Simulation summary

Compound & Space group & Case & Functional & Remark & Highest phonon wavenumber at q = 0 (without LO–TO splitting) [cm^-1] & experiment \\
\hline
Ga$_4$Rh$_3$Ru & P4/mmm & - & PET-OMAD-S (machine-learned potential) & without LO-TO splitting & 239 & - \\
Ga$_2$CuAg & I4/mmm & - & DFT (PBEsol) & without LO-TO splitting & 169 & - \\
Hf$_2$FeLiO$_6$ & R3 & on the lattice of LiFeTi2O6 & MACE-MPA-0 (machine-learned potential) & without LO-TO splitting & 661 & - \\
strontium peroxide (SrO$_2$) & Cmcm & -3% uniaxial strain along [100], other dimensions held & DFT (PBEsol) & without LO-TO splitting & 911 & unstrained SrO2 (I4/mmm): highest zone-centre phonon = 865 cm⁻¹ (powder, Raman) \\
BiZr$_2$Sb & R3m & -2.25% uniaxial strain along [0001], other dimensions held & r2SCAN meta-GGA & without LO-TO splitting & 222 & - \\
AuAlSe2 & I-42d & on the lattice of AgAlSe2 & r2SCAN meta-GGA & without LO-TO splitting & 344 & - \\
ZnCu$_3$Ag$_2$ & P4/mmm & - & PET-OMat-S (machine-learned potential) & without LO-TO splitting & 204 & - \\
ordered Cd$_3$BeSe$_{2.5}$Te$_{1.5}$ & P3m1 & - & PET-OMat-S+D3(BJ) (machine-learned potential) & without LO-TO splitting & 524 & - \\